Zn<sub>4</sub>CdSe<sub>2</sub>Te<sub>3</sub> (R3m) | HSE06 | lowest optical phonon at the zone centre (negative if imaginary): 27.43 cm⁻¹
Sr<sub>2</sub>SeI<sub>2</sub> (P-3m1), using the Sr<sub>2</sub>TeI<sub>2</sub> cell parameters | LDA | calculated band gap: 2.7 eV
Ga<sub>2</sub>Cu<sub>2</sub>SSe<sub>3</sub> (C2) | LDA | calculated smallest direct gap: 0.228 eV [measured: CuGaS0.5Se1.5 (alloy, I-42d): band gap 1.87 eV (experimental value quoted from Samanta)]
Ti<sub>2</sub>WTaC<sub>4</sub> (P3m1), using the TaWMo<sub>2</sub>C<sub>4</sub> cell parameters | r²SCAN+SOC | density of states within about 0.2 eV of the Fermi level: 0.507 states/eV per atom
Al6As5Sb (P3m1), -1.5% biaxial strain in the (0001) plane | WC | calculated band gap: 0.2 eV
MgZn4SSe4 (I-4m2) | PET-OMAD-S+D3(BJ) (machine-learned potential) | volume: 22 Å³ per atom
GaBrI<sub>2</sub> (P-1), at 2 GPa | HSE06+D3 | lattice constant a: 6.750 Å | lattice constant b: 7.124 Å | lattice constant c: 7.550 Å | density: 4.873 g/cm³ | mean distance to the nearest neighbour: 2.414 Å | shortest distance from Br to its first shell of neighbours: 2.284 Å
A15 V3Au (Pm-3n), +1.6% biaxial strain in the (110) plane, other dimensions held | PBEsol | density of states within about 0.2 eV of the Fermi level: 1.794 states/eV per atom | energy relative to the unstrained cell: 10.04 meV/atom | mean in-plane stress, positive in tension: 6.905 GPa
Al<sub>5</sub>CuW<sub>4</sub> (P4/mmm) | PET-OMat-S (machine-learned potential) | lowest optical phonon at the zone centre (negative if imaginary): 48.65 cm⁻¹
MnPd<sub>5</sub> (Cmmm) | PBEsol+SOC | density of states within about 0.2 eV of the Fermi level: 1.151 states/eV per atom | largest spin moment on one atom: 3.891 μB | largest orbital moment on one atom, in size: 0.013 μB
TaIrPtZn (I-4m2) | HSE06 | lowest optical phonon at the zone centre (negative if imaginary): 123.0 cm⁻¹
HfSSe (P-3m1) | optB88-vdW | calculated band gap: 0.8 eV